Calculated properties

According to r²SCAN, ordered In<sub>0.5</sub>Ga<sub>0.5</sub>P<sub>0.5</sub>As<sub>0.5</sub> [R3m, no. 160] (+1.5% uniaxial strain parallel to [0001]) has a lowest optical phonon at the zone centre (negative if imaginary) of 65.89 cm⁻¹.
At the MACE-MPA-0 (machine-learned potential) level, zinc bismuth bromide (Zn<sub>2</sub>BiBr) [R-3m, no. 166] (remark: doubtful: it relaxed to a cell whose proportions differ from the given one's by over 8%) shows a lowest optical phonon at the zone centre (negative if imaginary) of -37.24 cm⁻¹.
According to GGA-PBE, ordered Sc<sub>0.5</sub>In<sub>0.5</sub>N [P4/nmm, no. 129] has a lowest optical phonon at the zone centre (negative if imaginary) of 111.6 cm⁻¹.
At the GGA-PBE level, yttrium titanium oxide (YTiO<sub>3</sub>) [Pm-3m, no. 221] shows a lowest optical phonon at the zone centre (negative if imaginary) of -118.3 cm⁻¹.
According to MACE-MPA-0 (machine-learned potential), cadmium zinc oxide (CdZn<sub>6</sub>O<sub>7</sub>) [R3m, no. 160] has a lowest optical phonon at the zone centre (negative if imaginary) of 33.92 cm⁻¹.
At the GGA-PBEsol level, cubic Laves phase ZrMo<sub>2</sub> ((001) biaxial strain, ε<sub>∥</sub> = +1.6%, ε<sub>⊥</sub> = 0) shows a lowest optical phonon at the zone centre (negative if imaginary) of 160.4 cm⁻¹.
According to GGA-PBEsol, ordered BaZr<sub>0.5</sub>Ti<sub>0.5</sub>O<sub>3</sub> [P4mm, no. 99] has a lowest optical phonon at the zone centre (negative if imaginary) of 90.11 cm⁻¹, a mean electronic relative permittivity of 5.363, a long-wavelength refractive index (mean over directions) of 2.316 and a birefringence (extraordinary less ordinary index) of -0.089.
According to GGA-PBEsol, NaBiPI [R3m] (on the lattice of AgBiPI) has a lowest optical phonon at the zone centre (negative if imaginary) of 74.05 cm⁻¹.
According to GGA-PBEsol, an atomically thin sheet of ordered AsSbSe<sub>0.5</sub>S<sub>1.5</sub>Te has a lowest optical phonon at the zone centre (negative if imaginary) of -34.88 cm⁻¹.
According to PET-OMat-S (machine-learned potential), the Nb-Co-Ga compound NbCo<sub>2</sub>Ga [P4/mmm, no. 123] has a lowest optical phonon at the zone centre (negative if imaginary) of 142.3 cm⁻¹.
At the r²SCAN level, ThGeO<sub>4</sub> [I4<sub>1</sub>/a, no. 88] shows a lowest optical phonon at the zone centre (negative if imaginary) of 111.9 cm⁻¹, a mean electronic relative permittivity of 4.111, a long-wavelength refractive index (mean over directions) of 2.028 and a birefringence (extraordinary less ordinary index) of 0.000. In experiments on ThGeO4 (I41/amd), the refractive index is 1.954 (at 589 nm, along c, polarizing microscope).
At the PW91 level, Co3Fe [Pm-3m] shows a lowest optical phonon at the zone centre (negative if imaginary) of 186.6 cm⁻¹.
According to r2SCAN+D3(BJ), alpha-LiAlO<sub>2</sub> [R-3m, no. 166] (remark: doubtful) has a lowest optical phonon at the zone centre (negative if imaginary) of 379.0 cm⁻¹.
According to PET-MAD-S 1.6 (machine-learned potential), sodium copper sulfide (NaCuS) [P4/nmm, no. 129] ((001) in-plane biaxial strain of +3%) has a lowest optical phonon at the zone centre (negative if imaginary) of 73.61 cm⁻¹.
According to PET-OMat-S (machine-learned potential), MoCoSiGe [Pmm2] has a lowest optical phonon at the zone centre (negative if imaginary) of 48.65 cm⁻¹.
At the SevenNet-l3i5+D3(BJ) (machine-learned potential) level, calcium zirconium oxide (CaZrO<sub>3</sub>) [P3m1, no. 156] ((0001) biaxial strain, ε<sub>∥</sub> = +2%, ε<sub>⊥</sub> = 0) shows a lowest optical phonon at the zone centre (negative if imaginary) of 153.2 cm⁻¹.
According to DFT-LDA, tin sulfide (SnS<sub>2</sub>) [I-42d, no. 122] has a lowest optical phonon at the zone centre (negative if imaginary) of 59.91 cm⁻¹, a mean electronic relative permittivity of 6.964 and a long-wavelength refractive index (mean over directions) of 2.639. When SnS2 (P-3m1) is measured, the electronic permittivity is 7.6 (in the basal plane, infrared reflectivity) and the refractive index is 2.85 (in the basal plane).
According to SevenNet-l3i5 (machine-learned potential), Al2SnO5 [Pnma] has a lowest optical phonon at the zone centre (negative if imaginary) of -78.42 cm⁻¹.
At the GGA-PBEsol level, BaAlSiH [P3m1, no. 156] ((0001) in-plane biaxial strain of -0.8%) shows a lowest optical phonon at the zone centre (negative if imaginary) of 145.8 cm⁻¹.
At the PBE+D3(BJ) level, ordered In<sub>0.5</sub>Ga<sub>0.5</sub>S<sub>0.5</sub>Se<sub>0.5</sub> [R3m, no. 160] shows a lowest optical phonon at the zone centre (negative if imaginary) of 48.93 cm⁻¹.
At the PET-MAD-S 1.6 (machine-learned potential) level, Ga<sub>2</sub>AsCl [Pmn2<sub>1</sub>, no. 31] ((001) in-plane biaxial strain of -2%) shows a lowest optical phonon at the zone centre (negative if imaginary) of 43.70 cm⁻¹.
According to SevenNet-0 (machine-learned potential), HfMo2N3 [P-3m1] (remark: doubtful: it relaxed to a cell whose proportions differ from the given one's by over 8%) has a lowest optical phonon at the zone centre (negative if imaginary) of 46.09 cm⁻¹.
According to SevenNet-0 (machine-learned potential), an atomically thin sheet of tin selenide (SnSe) (+4.8% equibiaxial in-plane strain) has a lowest optical phonon at the zone centre (negative if imaginary) of 42.46 cm⁻¹.
At the SevenNet-l3i5 (machine-learned potential) level, ZnHgAsBr [P3m1, no. 156] shows a lowest optical phonon at the zone centre (negative if imaginary) of 29.76 cm⁻¹.